| Compound | Space group | System | Theory | Remark | top zone-centre optical mode [1/cm] | expt. |
|---|---|---|---|---|---|---|
| SiSSe | #46 | ε_biax = +2% in the (010) plane | DFT (LDA) | doubtful: it relaxed to a cell whose proportions differ from the given one's by over 8%; without LO-TO splitting | 569 | - |
| Ga2NAs | #115 | +3% shear deformation between [110] and [001] | DFT-PBEsol | without LO-TO splitting | 506 | - |
| Ga3B2As4Sb | #44 | - | DFT-PBEsol | without LO-TO splitting | 576 | - |
| Nb3Se | Pm-3n | - | DFT-PBEsol | without LO-TO splitting | 286 | - |
| α-O | #12 | at 4.5 GPa | HSE06+D3 | without LO-TO splitting | 1751 | - |
| In5N2P2Sb | #160 | - | DFT-PBEsol | without LO-TO splitting | 515 | - |
| GeO2 | #62 | - | DFT-HSE06 | without LO-TO splitting | 858 | GeO2 (rutile, P42/mnm): highest zone-centre phonon = 870 cm⁻¹ (single crystal, B2g, Raman) |
| K3Cd2Cl7 | #139 | - | DFT-PBEsol | without LO-TO splitting | 252 | - |
| ScAgSe2 | #160 | under uniaxial strain of +3% in the [0001] direction | DFT-PBEsol | without LO-TO splitting | 280 | - |
| Cd3Se2Te | #156 | ε_biax = -1.5% in the (0001) plane | bond-order (force field) | without LO-TO splitting | 224 | - |
| SrAg5 | #191 | ε_biax = +3% in the (11-20) plane | DFT-r2SCAN | without LO-TO splitting | 187 | - |
| Ga3AlPSb3 | Cm | - | DFT-PBEsol | without LO-TO splitting | 386 | - |
| alpha-Cs3Sb2Cl9 | #164 | - | DFT-r2SCAN | without LO-TO splitting | 300 | Cs3Sb2Cl9 (orthorhombic beta phase, Pnma): highest zone-centre phonon = 315 cm⁻¹ (single crystal, 300 K, Raman spectroscopy) |
| TiSi5C6 | P3m1 | - | PET-MAD-S 1.6 (machine-learned potential) | without LO-TO splitting | 904 | - |
| ordered MgSe0.5Te0.5 | #123 | - | DFT-PBEsol | without LO-TO splitting | 244 | - |
| Au5Al | P-62m | - | DFT-PBEsol | without LO-TO splitting | 196 | - |
| α-Mg2C3 | - | -3.6% (001) biaxial strain, out-of-plane dimension fixed | DFT-PBEsol | without LO-TO splitting | 1808 | - |
| La6Sb3Se2S | C2/m | +3% uniaxial strain along [010], other dimensions held | DFT-r2SCAN | without LO-TO splitting | 191 | - |
| IrCo2Si3 | #123 | - | DFT-PBEsol | without LO-TO splitting | 420 | - |
| LaAg4Si2 | #139 | - | DFT-PBEsol | without LO-TO splitting | 234 | - |
| 2H-MoTe2 | - | +4.5% shear deformation between [1-100] and [0001] | r2SCAN+rVV10 | without LO-TO splitting | 294 | unstrained MoTe2 (P63/mmc): highest zone-centre phonon = 290 cm⁻¹ (micro-Raman) |
| MgLa2Y | #99 | ε_biax = -1.6% in the (001) plane | DFT-HSE06 | without LO-TO splitting | 212 | - |
| fluorite-type NiSi2 | - | ε_biax = -1% in the (001) plane | GFN1-xTB (tight binding) | without LO-TO splitting | 198 | - |
| Mo2N | #162 | keeping the Ta2N lattice | DFT-HSE06 | without LO-TO splitting | 520 | - |